r²SCAN+U gives AlWO4 (C2/m) a κph,a (300 K, r2SCAN+U BTE) of 25.28 W/(m·K), a lattice thermal conductivity along the b axis at room temperature (BTE, r2SCAN+U) of 44.26 W/(m·K), a κph ∥ c (300 K, BTE, r2SCAN with Hubbard U) of 26.72 W/(m·K), a maximum directional κL at room temperature from the r2SCAN+U phonon Boltzmann transport equation of 44.26 W/(m·K), a mean free path at which the normalized cumulative κph reaches 0.5 at room temperature in r²SCAN+U BTE calculations of 70.9 nm and an orientation-averaged κph at room temperature with all elements monoisotopic (Boltzmann transport, r2SCAN with a Hubbard U correction) of 32.60 W/(m·K).
r²SCAN+U predicts that Mg4VO5 (C2/m, #12) (remark: without scattering by spins) has a κph,a (300 K, r2SCAN+U BTE) of 27.56 W/(m·K), a κph ∥ c (300 K, BTE, r2SCAN with Hubbard U) of 25.74 W/(m·K) and an orientation-averaged κph at room temperature with all elements monoisotopic (Boltzmann transport, r2SCAN with a Hubbard U correction) of 30.31 W/(m·K).
r²SCAN+U predicts that monoclinic CuO (C2/c) (remark: without scattering by spins) has a κph,a (300 K, r2SCAN+U BTE) of 67.54 W/(m·K), a lattice thermal conductivity along the b axis at room temperature (BTE, r2SCAN+U) of 44.58 W/(m·K), a κph ∥ c (300 K, BTE, r2SCAN with Hubbard U) of 34.21 W/(m·K), a maximum directional κL at room temperature from the r2SCAN+U phonon Boltzmann transport equation of 68.95 W/(m·K) and an orientation-averaged κph at room temperature with all elements monoisotopic (Boltzmann transport, r2SCAN with a Hubbard U correction) of 49.79 W/(m·K). When it is measured, the thermal conductivity is 17.7 W/(m K) (ceramic, 310.9 K) and the thermal conductivity is 13.5 W/(m K) (298 K).
r²SCAN+U+rVV10 predicts that AlMoF6 (R32, #155) (remark: without scattering by spins) has a κph,a (300 K, r2SCAN+U BTE) of 5.65 W/(m·K), a lattice thermal conductivity along the b axis at room temperature (BTE, r2SCAN+U) of 5.65 W/(m·K), a κph ∥ c (300 K, BTE, r2SCAN with Hubbard U) of 8.89 W/(m·K), an orientation-averaged κph at room temperature with all elements monoisotopic (Boltzmann transport, r2SCAN with a Hubbard U correction) of 6.77 W/(m·K) and a maximum directional κL at room temperature from the r2SCAN+U phonon Boltzmann transport equation of 8.89 W/(m·K).
r²SCAN+U predicts that PtVO4 (P-421m) (remark: without scattering by spins) has a κph,a (300 K, r2SCAN+U BTE) of 24.64 W/(m·K), a lattice thermal conductivity along the b axis at room temperature (BTE, r2SCAN+U) of 24.64 W/(m·K), a κph ∥ c (300 K, BTE, r2SCAN with Hubbard U) of 33.33 W/(m·K), a maximum directional κL at room temperature from the r2SCAN+U phonon Boltzmann transport equation of 33.33 W/(m·K) and an orientation-averaged κph at room temperature with all elements monoisotopic (Boltzmann transport, r2SCAN with a Hubbard U correction) of 27.68 W/(m·K).
r²SCAN+U predicts that copper titanate (CuTiO3) (P-1, #2) (remark: without scattering by spins) has a κph,a (300 K, r2SCAN+U BTE) of 9.08 W/(m·K), a lattice thermal conductivity along the b axis at room temperature (BTE, r2SCAN+U) of 8.49 W/(m·K), a κph ∥ c (300 K, BTE, r2SCAN with Hubbard U) of 9.41 W/(m·K), a maximum directional κL at room temperature from the r2SCAN+U phonon Boltzmann transport equation of 10.12 W/(m·K) and an orientation-averaged κph at room temperature with all elements monoisotopic (Boltzmann transport, r2SCAN with a Hubbard U correction) of 8.09 W/(m·K).
r²SCAN+U predicts that LaNiO2(O2) (P-1, #2) (remark: without scattering by spins) has a κph,a (300 K, r2SCAN+U BTE) of 7.48 W/(m·K), a lattice thermal conductivity along the b axis at room temperature (BTE, r2SCAN+U) of 7.03 W/(m·K), a κph ∥ c (300 K, BTE, r2SCAN with Hubbard U) of 5.49 W/(m·K), a maximum directional κL at room temperature from the r2SCAN+U phonon Boltzmann transport equation of 10.20 W/(m·K) and an orientation-averaged κph at room temperature with all elements monoisotopic (Boltzmann transport, r2SCAN with a Hubbard U correction) of 7.22 W/(m·K).
r²SCAN+U gives sodium cobalt oxide (NaCoO2) (Pna21, #33) (remark: without scattering by spins) a κph,a (300 K, r2SCAN+U BTE) of 2.82 W/(m·K), a lattice thermal conductivity along the b axis at room temperature (BTE, r2SCAN+U) of 4.47 W/(m·K), a κph ∥ c (300 K, BTE, r2SCAN with Hubbard U) of 3.15 W/(m·K), a maximum directional κL at room temperature from the r2SCAN+U phonon Boltzmann transport equation of 4.47 W/(m·K) and an orientation-averaged κph at room temperature with all elements monoisotopic (Boltzmann transport, r2SCAN with a Hubbard U correction) of 3.48 W/(m·K). In the lab, NaCoO2 (R-3m) shows a thermal conductivity of 37 W/(m K) (in the basal plane, 300 K).